Calculated properties

PET-MAD-S 1.6+D3(BJ) (machine-learned potential) predicts that In6GaAs7 (space group R3m) has a V/N of 27.2 Å3/atom.
When unstrained GaAs (F-43m) is measured, the volume is 22.59 Å³/atom (diffraction). PET-OMAD-S (machine-learned potential) predicts that WZ gallium monoarsenide (+2.4% uniaxial strain parallel to [11-20]) has a V/N of 23.0 Å3/atom.
Experiment gives unstrained PdPb2 (I4/mcm) a volume of 22.95 Å³/atom (diffraction). GGA-PBE predicts that PdPb2 (space group I4/mcm) (ε_biax = -1% in the (001) plane) has a V/N of 24.5 Å3/atom.
PET-OMat-S (machine-learned potential) gives CoBi2GeO6 (space group R3) (ε_biax = -1.5% in the (0001) plane) a V/N of 12.4 Å3/atom.